Calculated properties

Formula, Symmetry, System, measured, Functional, Remark, Volume [Å³ per atom]
Li3Na3TePo2, Imm2, +1.5% uniaxial deformation along [001], -, DFT-r2SCAN, -, 29.7
Ge3Si, R3m, (0001) in-plane biaxial strain of -1%, -, DFT-HSE06, -, 21.7
MgCu2SnSe4, P-42m, -, -, DFT (LDA), -, 23.0
Al4GaAsSb4, R3m, (0001) in-plane biaxial strain of +1.5%, -, TM, doubtful: the cell isn't fully relaxed, 28.3
ZnHg2PbTe2S2, Pmm2, -, -, optB88-vdW, -, 32.3
AgAu2SrGe, Imm2, -, -, DFT-r2SCAN, -, 22.2
Rh3YB2, P6/mmm, -, -, DFT-r2SCAN, -, 13.1
Pd2RhSc, P4/mmm, -, -, DFT (LDA), -, 14.7
cubic antiperovskite SnSr3O, -, -, -, HISS+SOC, -, 27.0
D022 TaAl3, I4/mmm, -, "volume = 15.75 Å³/atom (293 K, diffraction)", OFR2, -, 15.5
Sc4Zr, I4/m, -, -, rev-vdW-DF2, -, 23.3
H2HgF4, C2/m, P = 1.5 GPa, -, r2SCAN+D3(BJ), -, 10.8